[r2SCAN meta-GGA] KBe2(BO3)F2 (#167) (remark: without LO-TO splitting): maximum zone-center phonon frequency (no LO-TO splitting) = 1313 cm⁻¹
[r2SCAN meta-GGA] In2Cr2TiS6 (C2/m) (remark: has imaginary modes; without LO-TO splitting): maximum zone-center phonon frequency (no LO-TO splitting) = 350 cm⁻¹
[r2SCAN meta-GGA] TmBi2O4I (P4/mmm) (remark: without LO-TO splitting): maximum zone-center phonon frequency (no LO-TO splitting) = 547 cm⁻¹
[r2SCAN meta-GGA] Sr3Al2SnO9 (#164) (remark: without LO-TO splitting): maximum zone-center phonon frequency (no LO-TO splitting) = 778 cm⁻¹
[r2SCAN meta-GGA] BiRuO4 (C2/c) (remark: without LO-TO splitting): maximum zone-center phonon frequency (no LO-TO splitting) = 748 cm⁻¹
[r2SCAN meta-GGA] PbSc2S4 (#62) (remark: without LO-TO splitting): maximum zone-center phonon frequency (no LO-TO splitting) = 367 cm⁻¹
[r2SCAN meta-GGA] MgPd2PtO6 (Cmmm) (remark: without LO-TO splitting): maximum zone-center phonon frequency (no LO-TO splitting) = 732 cm⁻¹
[r2SCAN meta-GGA] EuB2O4 (Pbcn) (remark: without LO-TO splitting): maximum zone-center phonon frequency (no LO-TO splitting) = 1574 cm⁻¹
[r2SCAN+rVV10] AuPS4 (#2) (remark: without LO-TO splitting): maximum zone-center phonon frequency (no LO-TO splitting) = 600 cm⁻¹
[r2SCAN meta-GGA] Na8CeSi6O18 (#166) (remark: has imaginary modes; without LO-TO splitting): maximum zone-center phonon frequency (no LO-TO splitting) = 1113 cm⁻¹
[r2SCAN meta-GGA] EuPtGe3 (#107) (remark: without LO-TO splitting): maximum zone-center phonon frequency (no LO-TO splitting) = 232 cm⁻¹
[r2SCAN meta-GGA] ZnZrNb2O8 (#3) (remark: without LO-TO splitting): maximum zone-center phonon frequency (no LO-TO splitting) = 832 cm⁻¹
[r2SCAN meta-GGA] Cd4ZnO5 (#79) (remark: without LO-TO splitting): maximum zone-center phonon frequency (no LO-TO splitting) = 446 cm⁻¹
[PBEsol+U] CaLa3Ti4O12 (#6) (remark: without LO-TO splitting): maximum zone-center phonon frequency (no LO-TO splitting) = 698 cm⁻¹
[r2SCAN meta-GGA] EuIrAgH6 (#216) (remark: without LO-TO splitting): maximum zone-center phonon frequency (no LO-TO splitting) = 2018 cm⁻¹
[r2SCAN meta-GGA] LiClO4 (#62) (remark: has imaginary modes; without LO-TO splitting): maximum zone-center phonon frequency (no LO-TO splitting) = 1202 cm⁻¹
[r2SCAN meta-GGA] SrTiSi2O7 (Cmcm) (remark: without LO-TO splitting): maximum zone-center phonon frequency (no LO-TO splitting) = 1250 cm⁻¹
[r2SCAN meta-GGA] La2Ni2Zn (Immm) (remark: without LO-TO splitting): maximum zone-center phonon frequency (no LO-TO splitting) = 179 cm⁻¹
[r2SCAN+U] MnZr(AsO4)2 (#119) (remark: without LO-TO splitting): maximum zone-center phonon frequency (no LO-TO splitting) = 922 cm⁻¹
[r2SCAN+rVV10] elpasolite Cs2NaInCl6 (remark: without LO-TO splitting): maximum zone-center phonon frequency (no LO-TO splitting) = 298 cm⁻¹ [measured: highest zone-centre phonon 292 cm⁻¹ (powder, Raman spectroscopy)]
[r2SCAN+rVV10] LiSrSb (#62) (remark: without LO-TO splitting): maximum zone-center phonon frequency (no LO-TO splitting) = 338 cm⁻¹
[r2SCAN meta-GGA] YSiO (R-3m) (remark: without LO-TO splitting): maximum zone-center phonon frequency (no LO-TO splitting) = 452 cm⁻¹
[r2SCAN meta-GGA] MgGeN2 (Cm) (remark: without LO-TO splitting): maximum zone-center phonon frequency (no LO-TO splitting) = 809 cm⁻¹
[r2SCAN+U] LaCoO3 (#167) (remark: without LO-TO splitting): maximum zone-center phonon frequency (no LO-TO splitting) = 686 cm⁻¹ [measured: highest zone-centre phonon 677 cm⁻¹ (Raman)]